Calculated properties

C16H24Cl4CuN2 (C2) / TPSSh / calculated band gap: 2.07 eV [observed: optical gap = 2.53 eV (ligand-to-metal charge-transfer edge)]
BaSrZrTaO6 (P4/nmm), [001]–[110] shear strain: +1.5% / hybrid DFT (HSE06) / calculated band gap: 0.00 eV
In4HgTe3 (Fmmm) / hybrid DFT (HSE06) / calculated band gap: 0.00 eV
CaH2 (Fm-3m), -1% biaxial strain in the (001) plane / WC / calculated band gap: 0.00 eV
ZnSiCl6 (R-3), in the CdSiCl6 lattice / GW (G₀W₀@r2SCAN) / calculated band gap: 4.20 eV
LaMnSbO6 (P312), at 3 GPa / hybrid DFT (HSE06) / calculated band gap: 4.18 eV
Mn3CdO4 (R-3m) / HISS / calculated band gap: 3.44 eV
ordered W0.75Mo0.25O3 (Pmmm) / rSCAN / calculated band gap: 0.68 eV
CuAlTe2 (I-42d), -3% biaxial strain in the (001) plane / DFT (r2SCAN) / calculated band gap: 1.62 eV [observed: unstrained CuAlTe2 (chalcopyrite, I-42d): band gap = 2.06 eV (300 K)]
CaLaNi4As4 (P4/mmm) / hybrid DFT (HSE06) / calculated band gap: 0.00 eV
Y2NiZn (P21/m) / DFT-PBEsol / calculated band gap: 0.00 eV
Hf3SnSe8 (R-3m) / HSE06+D3(BJ) / calculated band gap: 0.00 eV
Ga3Al2P4Sb (R3m) / hybrid DFT (HSE06) / calculated band gap: 0.68 eV
CsYHgSe3 (Cmcm), +1.5% strain along [010], no Poisson relaxation / evGW0@r2SCAN / calculated band gap: 2.69 eV [observed: unstrained CsYHgSe3 (Cmcm): band gap = 2.54 eV (single crystal, (001) face, single-crystal optical absorption)]
MnNiZn6 (I4/mmm), under 12 GPa pressure / r2SCAN+rVV10 / calculated band gap: 0.00 eV
BiSbO2Se (Cmmm), -1.5% biaxial strain in the (001) plane / hybrid DFT (HSE06) / calculated band gap: 0.38 eV